{"compound": "orthorhombic CuTe₂", "space_group": "Pnma, no. 62", "method": "PBEsol", "net magnetic moment μ [μB/atom]": 0.00}
{"compound": "hexagonal Hf₃Ti", "space_group": "P-6m2, no. 187", "method": "r2SCAN", "heat of formation [eV/atom]": 0.04}
{"compound": "rhombohedral Cd₂Hf₇O₁₆", "space_group": "R-3, no. 148", "method": "r2SCAN", "mean atomic volume [Å³ per atom]": 12.2}
{"compound": "monoclinic K₅InSe₄", "space_group": "P2₁/c, no. 14", "method": "r²SCAN+rVV10", "crystallographic density Dx [g/cm³]": 3.12, "signed distance to the hull of all other phases (positive above) [meV/atom]": 28, "E_coh per atom [eV/atom]": 3.06}
{"compound": "rhombohedral Fe₆Ge₁₆Si₃", "space_group": "R-3m, no. 166", "method": "r2SCAN", "heat of formation [eV/atom]": 0.01}
{"compound": "AgScSe2", "space_group": "R-3m", "method": "HSE06", "calculated minimum vertical gap between the valence and conduction bands [eV]": 2.55}
{"compound": "CoTe3", "space_group": "Pnnm", "method": "Meep, on r²SCAN+rVV10", "polarization extinction ratio (PER) of the wire grid at 365 nm [dB]": 35.1, "WGP transmission T (λ = 365 nm) [%]": 66}
{"compound": "SrAl2Ge2As2", "space_group": "R-3m", "method": "r²SCAN+rVV10", "bulk modulus [GPa]": 66}
{"compound": "tetragonal Y₃Ni₂B₂N₃", "space_group": "I4/mmm, no. 139", "system": "spin-orbit: if heavy", "method": "r2SCAN", "logarithmic moment ω_log of the Eliashberg spectral function at the r2SCAN level, after any spin-orbit correction [meV]": 36.0, "London penetration depth λL in the clean limit [nm]": 66, "coherence length ξ of the defect-free superconductor from r2SCAN, with any correction for spin-orbit interaction [nm]": 452, "superconducting gap variation across the Fermi surface (r2SCAN, SOC-corrected where applicable) [%]": 100, "r2SCAN λ⟨ω²⟩ with spin-orbit correction where applied [meV²]": 942}
{"compound": "monoclinic BiO₂", "space_group": "C2/c, no. 15", "method": "r2SCAN", "bulk modulus [GPa]": 79}
{"compound": "orthorhombic Sn₄O₂IBrF₂", "space_group": "Pmna, no. 53", "system": "gap: HSE06, wavelength: 248, period: 100, width: 30, height: 150", "method": "r²SCAN with the gap of HSE06, with independent particles", "n (film, λ = 248 nm)": 2.93, "extinction coefficient κ of the film at a wavelength of 248 nm": 1.63}
{"compound": "Na4Tl4Al6Si6O24BrF", "space_group": "P2", "system": "(10-1) surface", "method": "r2SCAN", "remark": "perhaps lowered by a distortion", "surface energy per unit area [J m-2]": 1.06}
{"compound": "monoclinic SrGa₂O₄", "space_group": "P2₁/c, no. 14", "method": "HSE06", "mean atomic volume [Å³ per atom]": 14.5, "expt.": "volume = 14.42 Å³/atom (diffraction)"}
{"compound": "orthorhombic YMoN₂", "space_group": "Pnma, no. 62", "method": "r2SCAN", "crystallographic density Dx [g/cm³]": 7.36, "signed distance to the hull of all other phases (positive above) [meV/atom]": -57, "E_coh per atom [eV/atom]": 6.14, "DOS at the Fermi level [per eV per atom]": 0.08}
{"compound": "Cs5GeSb2As", "space_group": "Pnma", "method": "HSE06", "mean atomic volume [Å³ per atom]": 44.6}
{"compound": "monoclinic Tl₂In₁₀Ge₃Te₁₉", "space_group": "C2, no. 5", "method": "r²SCAN+rVV10", "mean atomic volume [Å³ per atom]": 35.1}
{"compound": "orthorhombic Cu₃SiAsSe₃", "space_group": "Pmn2₁, no. 31", "method": "r2SCAN", "crystallographic density Dx [g/cm³]": 5.40, "signed distance to the hull of all other phases (positive above) [meV/atom]": 60, "E_coh per atom [eV/atom]": 3.57, "DOS at the Fermi level [per eV per atom]": 0.49}
{"compound": "triclinic Ru₃Os₆Ga₃Al₃GeSi₈", "space_group": "P-1, no. 2", "method": "r2SCAN", "bulk modulus [GPa]": 209}
{"compound": "trigonal Mo₂SiS₆", "space_group": "P-3m1, no. 164", "system": "temperature: 300", "method": "Boltzmann equation in r²SCAN+rVV10", "average lattice thermal conductivity at 300 K from the Boltzmann transport equation with r2SCAN [W/mK]": 51.78, "mode-averaged phonon linewidth normalized by frequency at 300 K in r2SCAN with van der Waals corrections [%]": 0.4, "Wigner coherence term as a fraction of the total lattice thermal conductivity at 300 K (r2SCAN, Boltzmann transport) [%]": 0.23}
{"compound": "HfNb4O8", "space_group": "P63/mmc", "method": "HSE06", "mean atomic volume [Å³ per atom]": 12.0}
{"compound": "tetragonal NaSrHgBi", "space_group": "P4₂/mmc, no. 131", "method": "r²SCAN+rVV10", "bulk modulus [GPa]": 31}
{"compound": "orthorhombic BaCoN", "space_group": "Pnma, no. 62", "method": "r2SCAN", "elastic shear modulus [GPa]": 23, "Young's modulus E [GPa]": 60}
{"compound": "orthorhombic CoB", "space_group": "Pnma, no. 62", "method": "r2SCAN", "highest Γ-point phonon frequency without LO–TO splitting [cm⁻¹]": 735, "lowest optic-mode frequency ω_opt,min [cm⁻¹]": 202, "RMS phonon frequency [cm⁻¹]": 450}
{"compound": "orthorhombic Ca₅Ga₆O₁₄(011)", "space_group": "Cmc2₁, no. 36", "method": "r2SCAN", "surface energy per unit area [J m-2]": 1.24}
{"compound": "rhombohedral NaAgIn₂Se₄", "space_group": "R-3m, no. 166", "system": "temperature: 600, bands: hse06, carriers: holes, doping: 19", "method": "phonons at Γ and the response to a field (r²SCAN)", "total (electronic + ionic) dielectric constant passed to AMSET": 22.2, "effective polar-mode energy Epo [meV]": 23}
{"compound": "ZnMnGa4S8", "space_group": "P-4", "method": "HSE06", "remark": "without scattering by spins", "lattice thermal conductivity κa at 300 K (Boltzmann transport, HSE06 hybrid functional) [W/mK]": 10.49, "lattice contribution to the thermal conductivity along b at 300 K (Boltzmann transport, HSE06 hybrid functional) [W/mK]": 10.49, "lattice thermal conductivity along the c axis at 300 K (BTE, HSE06) [W/mK]": 14.83, "orientation-averaged phonon thermal conductivity at 300 K excluding phonon-isotope scattering (BTE with the HSE06 hybrid functional) [W/mK]": 12.19, "lattice thermal conductivity (LTC) along the highest-LTC direction, HSE06-BTE, 300 K [W/mK]": 14.83}
{"compound": "sulvanite-type Cu₃TaTe₄", "system": "temperature: 300", "method": "r2SCAN", "c-axis lattice thermal conductivity at 300 K from the Boltzmann transport equation with r2SCAN [W/mK]": 4.43}
{"compound": "NiV2O6", "space_group": "C2/c", "system": "(310) surface", "method": "r²SCAN+U", "surface energy per unit area [J m-2]": 0.55}
{"compound": "RbSn3Sb3", "space_group": "P3m1", "method": "HSE06", "heat of formation [eV/atom]": -0.14}
{"compound": "rhombohedral Ni₅SO₈", "space_group": "R-3m, no. 166", "system": "temperature: 300", "method": "Boltzmann equation in PET-OMat, on a structure that the potential relaxed and DFT didn't", "proportion of lattice thermal conductivity due to interband phonon tunnelling at 300 K (Boltzmann transport, machine-learned interatomic potential) [%]": 14.36, "MLIP-BTE ratio of four-phonon to total scattering for heat-conducting modes at T = 300 K [%]": 6.5, "phonon mean free path at 50% cumulative lattice thermal conductivity at 300 K (BTE, machine-learning potential) [nm]": 20.1, "MLIP lattice thermal conductivity in the a direction at 300 K from the phonon BTE [W/mK]": 2.86, "lattice thermal conductivity κb at 300 K from BTE calculations with an ML potential [W/mK]": 2.86, "c-axis phonon thermal conductivity κph at T = 300 K (Boltzmann transport equation, MLFF) [W/mK]": 3.22}
{"compound": "orthorhombic Sc₃HfN₄", "space_group": "Cmmm, no. 65", "method": "G₀W₀@r²SCAN", "inelastic lifetime τ of 2 eV electrons in the G0W0 approximation [fs]": 6.6, "λ_IMFP of electrons at an energy of 2 eV (G0W0) [nm]": 5.3, "λ_IMFP of electrons at an energy of 5 eV (G0W0) [nm]": 0.8}
{"compound": "trigonal Be₂SeS", "space_group": "P3m1, no. 156", "method": "HSE06", "calculated minimum vertical gap between the valence and conduction bands [eV]": 5.14, "calculated SOC-corrected band gap [eV]": 3.93, "crystallographic density Dx [g/cm³]": 3.42, "signed distance to the hull of all other phases (positive above) [meV/atom]": 26}